First-principles data

## wolframite-type NiMoO₄, Ca_{Mo}, sublattice concentration 1/4
HSE06 results
remark: not the ground state
calculated largest eigenvalue gap in the neighborhood of the Fermi level: 1.486 eV
calculated HOMO-LUMO gap: 1.486 eV
total magnetization of the cell: 4 μ_B
largest single-site spin moment (m_max): 1.046 μ_B
expt.: undoped NiMoO4 (P2/c): band gap = 1.7 eV (polycrystal, 295 K, optical reflectance edge)

## Fr₂MgS₂ (Ibam, no. 72), neutral Mgᵢ, supercell of 30 atoms
HLE17 results
remark: doubtful
calculated largest eigenvalue gap in the neighborhood of the Fermi level: 1.766 eV